We ran SevenNet-0 (machine-learned potential) on Ba2CuO2Cl (R-3m) and found that its atomic volume is 25.6 Å³/atom. Measurements on Ba2CuO2Cl (R-3m) find a volume of 24.99 Å³/atom (diffraction).